Simulation summary

compound	space group	system	experiment	theory	remark	result
ordered Ge0.25Si0.75O2	#12	+0.8% equibiaxial strain in (001)	-	PET-OMat-S (machine-learned potential)	-	E(ε) − E(0) 1.700 meV/atom; mean in-plane stress (negative in compression) 4.026 GPa
In2S3 (indium sulphide)	#167	+3% equibiaxial strain in (11-20)	unstrained In2S3 (β, I41/amd): band gap = 2.0 eV	GLLB-SC	-	calculated energy gap 1.4 eV
SnSi2Ge3	#9	-	-	GFN1-xTB (tight binding)	without LO-TO splitting	maximum zone-center phonon frequency (no LO-TO splitting) 350 cm⁻¹
Ta2Nb2V2C5N	Pm	-	-	DFT (PBEsol)	-	mean atomic volume 11 Å³/atom
MnHg2Pb2	#69	-	-	TPSS	-	calculated energy gap 0.0 eV
InGaO3	#155	-	InGaO3 (P63/mmc): volume = 11.42 Å³/atom (diffraction)	DFT (LDA)	-	mean atomic volume 11 Å³/atom
hcp Y	P63/mmc	at 4.5 GPa	-	DFT (PBEsol)	-	volume change -9.068 %
spinel cadmium dichromium tetraoxide	#227	ferromagnetic	CdCr2O4 (Fd-3m): volume = 11.34 Å³/atom (diffraction)	DFT (PBEsol)	-	mean atomic volume 11 Å³/atom
Cu2ZnSnS4 (copper zinc tin sulfide)	#82	-1.6% equibiaxial strain in (001)	unstrained Cu2ZnSnS4 (I-4): a = 5.434, c = 10.856 Å (single crystal, stoichiometric); unstrained Cu2ZnSnS4 (tetragonal, I-4): density = 4.61 g/cm³	DFT (r2SCAN)	-	a 5.326 Å; c-axis length 11.03 Å; calculated density 4.662 g/cc; avg. NN distance rNN 2.313 Å; minimum distance from S to its nearest neighbors 2.289 Å; maximum first-shell bond length around sulfur 2.430 Å
ordered Hg0.5Zn0.5S0.75Se0.25	#156	-	-	PW91	doubtful: it includes the strain energy of another functional's geometry	formation energy -0.5 eV per atom
Gd3Ni7BC	P63/mmc	-	-	PBE+U	-	a 5.148 Å; c-axis length 14.12 Å
TaNb2N3	#8	-	-	DFT (PBE)	-	mean atomic volume 11 Å³/atom